DFT results

Zr₂O (space group P6₃/mmc) / r²SCAN / formation energy from the elements: -1.76 eV per atom
Zr2Ge3 (space group Pmmn) / r²SCAN / formation energy from the elements: -0.69 eV per atom
Zr4NbC5 (space group I4/mmm) / r²SCAN / formation energy from the elements: -0.93 eV per atom
CuI (copper monoiodide) (space group P3̄m1) / HSE06+D3 / formation energy from the elements: -0.26 eV per atom; vs experimental value: CuI (F-43m): formation enthalpy -67.77 kJ/mol (powder, 298.15 K, assessed thermochemical data)